Y$_{2}$CuZnSb$_{2}$O$_{2}$ (P$\bar{4}$m2, #115) by GGA-PBEsol → volume 18.5 Å³ per atom
In2AlNSb2 (P3m1), at 6 GPa by PET-OMat-S (machine-learned potential) → volume 24.1 Å³ per atom
CaHf$_{2}$Pt$_{2}$ (I4/mmm, #139) by HSEsol → volume 22.2 Å³ per atom
CsTlBa$_{2}$Br$_{6}$ (R3, #146) by WC → volume 43.6 Å³ per atom
RbKCdTe2 (I-4m2) by WC → volume 37.8 Å³ per atom
Li$_{2}$GeMoN$_{4}$ (I$\bar{4}$, #82), +2% biaxial strain in the (001) plane by PET-OMAD-S (machine-learned potential) → volume 12.0 Å³ per atom
CdI2-type SiS$_{2}$ by rVV10 → volume 18.7 Å³ per atom; vs observed: SiS2 (I-42d): volume 21.34 Å³/atom (diffraction)
BaPbBO$_{3}$Br (P3, #143), -1.2% biaxial strain in the (0001) plane by MACE-MPA-0 (machine-learned potential) → volume 24.5 Å³ per atom
SrZnOTe (Cmc2$_{1}$, #36) by MACE-MPA-0+D3(BJ) (machine-learned potential) → volume 23.0 Å³ per atom
BaSr$_{4}$N$_{2}$Te$_{2}$ (C2/m, #12) by r2SCAN+D3(BJ) → volume 30.9 Å³ per atom
ScCuSi (P63/mmc) by HSE → volume 16.0 Å³ per atom
ordered Zr$_{0.5}$Ti$_{0.5}$Zn$_{2}$ (F$\bar{4}$3m, #216) by GGA-PBEsol → volume 15.3 Å³ per atom
wurtzite Si$_{0.5}$Ge$_{0.5}$ by GFN1-xTB (tight binding) → volume 23.2 Å³ per atom
kesterite Cu2ZnGeS4 (I-4) by HISS → volume 18.7 Å³ per atom
ordered W$_{0.5}$Mo$_{0.5}$GeSi (Amm2, #38) by GGA-PBEsol → volume 14.1 Å³ per atom
ordered Sn$_{0.25}$Si$_{0.75}$ (Pmmn, #59), -1.5% uniaxial strain along [010] by r²SCAN → volume 23.2 Å³ per atom
ordered GaP$_{0.5}$Sb$_{0.5}$ (R3m, #160), +2.4% biaxial strain in the (0001) plane by GGA-PBEsol → volume 25.1 Å³ per atom
ordered Cd$_{0.6}$Mg$_{0.4}$Se$_{0.2}$Te$_{0.8}$ (I$\bar{4}$m2, #119) by r2SCAN+rVV10 → volume 32.5 Å³ per atom
ordered YTe$_{0.5}$Se$_{1.5}$ (P$\bar{4}$m2, #115) by GGA-PBEsol → volume 23.6 Å³ per atom
Ba$_{2}$CoAgC (P4/mmm, #123), at 3 GPa by GGA-PBEsol → volume 22.7 Å³ per atom
Ba2CaWO6 (C2/m) by HSE → volume 14.8 Å³ per atom; vs observed: Ba2CaWO6 (I4/m): volume 14.76 Å³/atom (diffraction)
HfSnS$_{3}$Te (P3m1, #156) by r2SCAN+rVV10 → volume 25.1 Å³ per atom
In$_{3}$Ga$_{3}$P$_{4}$Sb$_{2}$ (P3m1, #156) by PET-MAD-S 1.6 (machine-learned potential) → volume 25.7 Å³ per atom
Mo$_{2}$O$_{3}$ (R$\bar{3}$c, #167), +1% uniaxial strain along [11-20] by PET-MAD-S 1.6 (machine-learned potential) → volume 10.5 Å³ per atom